DFT results

[GGA-PBE] Al2CdGeO6 (No. 146), shear strain of +1.5% between the [1-100] and [11-20] directions: calculated min. direct gap = 2.577 eV
[GGA-PBEsol] Li2RhScO4 (P-3m1): calculated min. direct gap = 1.307 eV
[HSE06@PBE] CdO3Sn (No. 155): calculated min. direct gap = 2.137 eV [expt.: CdO3Sn (Pnma): band gap = 3.0 eV (powder)]
[GGA-PBEsol] H4Li2Pt (No. 139): calculated min. direct gap = 2.226 eV
[r2SCAN+rVV10] ordered SrZr0.5Ti0.5O3 (No. 25): calculated min. direct gap = 3.207 eV
[LDA] Ga2Al3As5 (R3m), on the lattice of In2Al3As5: calculated min. direct gap = 0.495 eV
[PBE0] ordered HgTe0.5S0.5 (No. 115), cell parameters taken from Cd2TeS: calculated min. direct gap = 0.568 eV
[r2SCAN+rVV10] GeN4Si2 (No. 122): calculated min. direct gap = 3.717 eV
[GGA-PBE] CdZnO2 (Pmc21), +1.5% uniaxial strain along [100], other dimensions held (remark: doubtful: the gap is so narrow that the bands may be crossed or inverted): calculated min. direct gap = 0.089 eV
[HSE06+D3(BJ)] CsGeI3 (P4/mbm): calculated min. direct gap = 0.972 eV [expt.: CsGeI3 (R3m): band gap = 1.53 eV]
[GGA-PBE] MoO9W2 (No. 65): calculated min. direct gap = 1.066 eV
[r2SCANh] Al2Ga2LuO12Sc3 (No. 146), under uniaxial strain of +2.4% in the [0001] direction, other dimensions fixed: calculated min. direct gap = 5.688 eV
[B3LYP] CuNa3O3 (No. 136), (110) biaxial strain, ε = +0.75%: calculated min. direct gap = 3.035 eV
[r²SCAN] PtSSe, sheet, -1.5% biaxial strain in its plane: calculated min. direct gap = 1.912 eV
[HSE06@PBE] ordered CdSe0.5S0.5 (No. 31), (001) biaxial strain, ε = +0.5%: calculated min. direct gap = 1.453 eV
[GGA-PBEsol] HfO4Sn (No. 65), +1% biaxial strain in (001), no Poisson relaxation: calculated min. direct gap = 2.171 eV
[HSE06@PBE] Al2GaAs3 (I-4m2), +3% biaxial strain in the (110) plane, other dimensions held: calculated min. direct gap = 1.712 eV
[GW (G0W0@PBE)] 1T-SSeSn, +1% biaxial strain in (0001), no Poisson relaxation: calculated min. direct gap = 1.598 eV
[GGA-PBEsol] ordered Sn0.25Si0.75 (No. 160), -3% axial strain in the [0001] direction (remark: doubtful: the gap is so narrow that the bands may be crossed or inverted): calculated min. direct gap = 0.287 eV
[HSEsol] ordered AlAs0.875Sb0.125 (No. 6), +1.2% axial strain in the [010] direction: calculated min. direct gap = 1.886 eV
[PBE+D3] I-AuBr (I41/amd), +3% biaxial strain in the (001) plane: calculated min. direct gap = 1.711 eV
[GGA-PBEsol] Li2TaNbO6 (R3), at 2 GPa: calculated min. direct gap = 3.570 eV
[rev-vdW-DF2] PbSSeZn (No. 156), -3% axial strain in the [0001] direction (remark: doubtful: the gap is so narrow that the bands may be crossed or inverted): calculated min. direct gap = 0.420 eV
[GW (G0W0@PBEsol)] LiS2Sb (No. 166): calculated min. direct gap = 1.444 eV
[GGA-PBE] ordered Hf0.5Zr0.25Ti0.25S2 (No. 111): calculated min. direct gap = 0.655 eV
[GW (G0W0@PBE)] O3SrTi (No. 99): calculated min. direct gap = 3.806 eV [expt.: O3SrTi (cubic perovskite, Pm-3m): smallest direct gap = 3.75 eV]
[LAK] Pb2S2SnTe (No. 107): calculated min. direct gap = 1.370 eV
[HSE06@PBE] Al3PAs2 (Imm2): calculated min. direct gap = 2.265 eV
[HSE] Li2Nb4O11 (C2/m), at 9 GPa: calculated min. direct gap = 4.037 eV
[HSE06@PBE] NaAlH4 (I41/a), -3% biaxial strain in the (001) plane: calculated min. direct gap = 5.875 eV
[GW (G0W0@PBE)] wurtzite GaN (P63mc), +4.5% biaxial strain in the (0001) plane: calculated min. direct gap = 1.771 eV [expt.: unstrained GaN (2H, P63mc): band gap = 3.4 eV]
[GGA-PBE] Sb2SeTe2, sheet, +1% biaxial strain in its plane: calculated min. direct gap = 0.889 eV